crystal & symmetry & system & method & remark & result & measured \\
\hline
Cu2ZnSnS4 & I-4 & +2.4% biaxial strain in the (001) plane & PET-OMat-S (machine-learned potential) & - & strain energy 5.317 meV per atom; half-trace of the in-plane stress tensor (compression negative) 1.704 GPa & - \\
tetragonal Al$_2$BaPtZn & No. 107 & - & HSE06 & - & atomic volume 22.1 Å³/atom & - \\
tetragonal AlNTi$_3$ & No. 127 & - & WC & - & electronic DOS in a window of about ±0.4 eV centered on the Fermi energy 0.845 states/eV per atom & - \\
trigonal Cd$_2$HgTe$_4$Zn & No. 156 & - & LDA & - & compression modulus 47 GPa & - \\
rhombohedral BaO$_6$Se$_2$Sr & No. 148 & uniaxial strain ε = +0.5% along [1-100] & r²SCAN & - & static dielectric constant κ 10.5 & - \\
monoclinic BBiS$_4$Sr & No. 12 & -1.2% (100) biaxial strain & HSE06 & - & calculated lowest direct bandgap 2.622 eV & - \\
cubic Ba$_2$CuO$_6$Se & No. 225 & - & PBEsol+DMFT & - & calculated VBM–CBM gap 0.79 eV & - \\
hexagonal CuSn & No. 191 & - & WC & - & electronic DOS in a window of about ±0.2 eV centered on the Fermi energy 0.402 states/eV per atom & - \\
tetragonal NScY$_2$Zn & No. 123 & - & PET-OMAD-S (machine-learned potential) & - & shear modulus (VRH average) 64.67 GPa; Young's modulus E in the Hill approximation 157.0 GPa; second-order elastic constant C$_{11}$ 178.0 GPa; second-order elastic constant C$_{12}$ 34.27 GPa; second-order elastic constant C$_{13}$ 49.41 GPa; second-order elastic constant C$_{33}$ 204.4 GPa & - \\
hexagonal C$_2$HfSi & No. 186 & - & AM05 & - & calculated VBM–CBM gap 1.04 eV & - \\
Ga2TeSe & P-6m2 & -1.2% uniaxial strain along [11-20] & PET-OMAD-S+D3(BJ) (machine-learned potential) & - & lowest zone-center optical phonon frequency (negative if imaginary) 25.69 cm^-1 & - \\
PtS & P42/mmc & -1% uniaxial strain along [100] & evGW0@r2SCAN & - & calculated VBM–CBM gap 1.35 eV & PtS (tetragonal, B17, P42/mmc): band gap = 0.64 eV (polycrystal, thermal gap, p-type) \\
trigonal Cd$_2$Se$_2$TeZn & No. 156 & - & GGA-PBEsol & - & elastic Debye temperature θ$_D$ 196.6 K & - \\
triclinic GeLi$_2$MgSSe$_3$ & No. 1 & - & GGA-PBEsol & - & static dielectric constant κ 7.8 & - \\
hexagonal SrTe (strontium telluride) & No. 194 & uniaxial strain ε = +2.4% along [11-20] & HSE06 & - & calculated lowest direct bandgap 2.909 eV & unstrained SrTe (Fm-3m): smallest direct gap = 3.6 eV (optical spectroscopy) \\
trigonal HgS$_6$Te$_2$Zn$_7$ & No. 156 & - & PET-OMat-S+D3(BJ) (machine-learned potential) & - & ΔH$_f$ -0.61 eV per atom & - \\
orthorhombic Hg$_4$PbSe$_5$ & No. 44 & - & r²SCAN & - & electron band mass 0.49 m₀ & - \\
orthorhombic CN$_5$Nb$_6$ & No. 38 & - & N12 & - & electronic DOS in a window of about ±0.4 eV centered on the Fermi energy 0.127 states/eV per atom & - \\
tetragonal K$_3$RbS$_2$ & No. 115 & under 0.5 GPa & LDA & - & atomic volume 31.6 Å³/atom & - \\
cubic Co$_2$GaGe & No. 225 & - & GGA-PBEsol & - & electronic DOS in a window of about ±0.2 eV centered on the Fermi energy 0.403 states/eV per atom; ⟨v$_F$⟩ 4.644 10⁵ m/s; spin polarization near the Fermi level 29.31 %; highest spin moment of any atom 0.641 μ_B & - \\
CoPtSi4 & P4/mmm & - & PET-OMat-S (machine-learned potential) & - & highest Γ-point phonon frequency of the simulation cell 410.9 cm^-1 & - \\
orthorhombic CNNb$_2$ & No. 36 & - & LDA & - & atomic volume 10.8 Å³/atom & - \\
trigonal AlIn$_5$N$_3$P$_3$ & No. 156 & - & PET-OMat-S (machine-learned potential) & without LO-TO splitting & highest-frequency Γ mode without LO–TO splitting 665 cm^-1 & - \\
Ag2CuSbSe4 & I-4 & on the lattice of Ag2CuPSe4 & r²SCAN & - & average nearest-neighbour interatomic distance 2.400 Å; average distance from the Sb site to its 4 nearest neighbors 2.502 Å & - \\
monoclinic AlN$_3$Sc$_2$ & No. 12 & - & HSE06 & - & calculated lowest direct bandgap 2.421 eV & - \\
orthorhombic AgCaRh & No. 74 & - & r²SCAN & - & atomic volume 19.3 Å³/atom & - \\
monoclinic BrHSTl$_2$ & No. 11 & - & HSE06 & - & calculated VBM–CBM gap 2.46 eV & - \\
monoclinic LaWN$_3$ (lanthanum tungsten nitride) & No. 11 & - & HSE06 & - & calculated lowest direct bandgap 2.775 eV & LaWN3 (R3c): smallest direct gap = 2.2 eV (powder) \\
trigonal GaInTe$_2$ & No. 156 & +1.2% (0001) biaxial strain & HSE06+D3(BJ) & - & calculated lowest direct bandgap 0.634 eV; strain energy 2.280 meV per atom; half-trace of the in-plane stress tensor (compression negative) 0.963 GPa & - \\
monoclinic K$_2$Li$_2$O$_4$Pt & No. 12 & - & DSH & - & calculated lowest direct bandgap 5.034 eV & - \\
KRb3Ge2As4 & Cm & - & r²SCAN & - & ΔH$_f$ -0.52 eV per atom & - \\
orthorhombic HfIr$_2$Pt & No. 65 & - & HSE06 & - & atomic volume 15.4 Å³/atom & - \\